Computed values

Task: estimate the HSE result for Al on the Sn site (Al_Sn) in SnHg₃Se₄ (I4̄2m) (1-in-4 replacement).
Answer: substitution energy -1.05 eV

Q: What does B1WC give for In on the Zn site (In_Zn) in LN-type ZnTiO₃ (1-in-8 replacement)?
A: The calculated gap between filled and empty levels is 0.000 eV, the net spin moment of the cell is 1 μB and the largest spin moment on one atom is 0.142 μB.

Q: What does HSE give for Cu on the Mg site (Cu_Mg) in double perovskite MgLa₂PtO₆ (1-in-4 replacement)?
A: The calculated widest gap near the Fermi level is 2.075 eV, the calculated gap between filled and empty levels is 2.075 eV, the net spin moment of the cell is 1 μB and the largest spin moment on one atom is 0.771 μB.

Task: estimate the LDA result for Mn₂CoAl₃ (P4/mmm).
Answer: density of states within about 0.4 eV of the Fermi level 0.528 states/eV per atom, spin polarisation near the Fermi level -31.06 % and largest spin moment on one atom 2.669 μB

Task: estimate the TM result for a La₂Cu₂O₅(010) slab (Pbam) (film 10.4 angstroms in thickness).
Answer: work function 4.01 eV

Q: What does vdW-DF3-opt1 give for an In₆Ga₂Bi(100) slab (C2/m) (film 9.6 angstroms in thickness)?
A: The work function is 4.09 eV.

Task: estimate the r²SCAN result for Hf3ZrCr2Mn6 (R3m) (remark: doubtful: it includes the strain energy of another functional's geometry).
Answer: energy of mixing from Zr2CrMn3 and Hf2CrMn3 in the R-3m structure 1.054 meV/atom

Q: What does GGA-PBEsol give for a VMn₂Ga(110) slab (Fm3̄m) (film 8.1 angstroms in thickness) (remark: doubtful)?
A: The density of states within about 0.2 eV of the Fermi level is 0.867 states/eV per atom, the spin polarisation near the Fermi level is -38.85 % and the largest spin moment on one atom is 2.470 μB.

Q: What does HSE03 give for hexagonal perovskite Ba₃LaRu₂O₉?
A: The largest spin moment on one atom is 0.900 μB.
As measured, it has an ordered moment of 1.3 μB (6-layer polytype, for Ru, 1.5 K, neutron powder diffraction).

Q: What does GGA-PBEsol give for a neutral Fe-on-Cu antisite (site 1 of 2) in FePtCu2 (I-4m2) (32-atom cell)?
A: The density of states within about 0.4 eV of the Fermi level is 0.718 states/eV per atom, the spin polarisation near the Fermi level is -55.28 %, the net spin moment of the cell is 29.12 μB and the largest spin moment on one atom is 2.957 μB.

Q: What does HISS give for Ca substituting for La in La2Sn2O7 (Fd-3m) (1 in 8)?
A: The calculated widest gap near the Fermi level is 5.103 eV, the calculated gap between filled and empty levels is 0.000 eV and the largest spin moment on one atom is 0.126 μB.
When undoped La2Sn2O7 (pyrochlore, Fd-3m) is measured, the band gap is 4.3 eV.

Q: What does HSE give for a Rb₅H₃Cl₂(010) slab (C2/m) (film 6.5 angstroms in thickness) (remark: doubtful: the cells may differ in a second way, such as a distortion that only some of them made, so their differences needn't come from the stated change)?
A: The ionization energy is 4.05 eV.